Calculated properties

As measured, CaMg2Bi2 (P-3m1) at ambient pressure has a volume of 29.57 Å³/atom (173 K, diffraction). At the WC level, CaMg2Bi2 (space group P-3m1, no. 164) (P = 2 GPa) shows a V/N of 28.2 A^3/atom.
According to LAK, Hf3Si5 (space group P-62m, no. 189) has a V/N of 16.4 A^3/atom.
At the optB88-vdW level, Mg3Zn5S7Se (space group P3m1) shows a V/N of 21.5 A^3/atom.
At the DFT-PBEsol level, NaAuBaTe2 (space group P2/c, no. 13) shows a V/N of 34.5 A^3/atom.
At the DFT-r2SCAN level, Mg2PtRhCu4 (space group I4/mmm, no. 139) shows a V/N of 13.4 A^3/atom.
According to OFR2, Zn5InTe (space group P4/mmm, no. 123) has a V/N of 19.1 A^3/atom.
At the HISS level, TaMn4Ru (space group F-43m) (+1% biaxial strain in the (111) plane) (remark: doubtful: the cell isn't fully relaxed) shows a V/N of 12.1 A^3/atom.
According to DFT-r2SCAN, La2CuAl (space group Pmm2, no. 25) has a V/N of 25.0 A^3/atom.